First-principles data

Formula & Space group & Method & AFQMC bulk modulus [GPa] & AFQMC equilibrium volume [Å3/atom] & Auxiliary-field quantum Monte Carlo correction to the volume [%] & expt. \\
\hline
RbRaAs & P6$_3$/mmc, no. 194 & AFQMC on the volume (with the RPA's size correction) & 26 & 36.46 & -2.1 & - \\
ZnSiN$_2$ & P4$_1$2$_1$2, no. 92 & AFQMC on the volume (with the RPA's size correction) & 206 & 10.70 & 0.8 & - \\
Al2O3 & Pbcn & AFQMC on the volume (with the RPA's size correction) & 246 & 8.38 & 0.7 & Al2O3 (R-3c): volume 8.47 Å³/atom (diffraction); Al2O3 (phase not stated): bulk modulus 254.4 GPa (298 K, crystalline) \\
MgSn(AsO$_4$)$_2$ & C2/m, no. 12 & AFQMC on the volume (with the RPA's size correction) & 70 & 12.17 & -0.7 & - \\
cubic GeTe & Fm-3m & AFQMC on the volume (with the RPA's size correction) & 53 & 26.91 & 2.5 & volume 27.27 Å³/atom (diffraction); GeTe (R3m): bulk modulus 35 GPa (synchrotron powder XRD in a diamond anvil cell) \\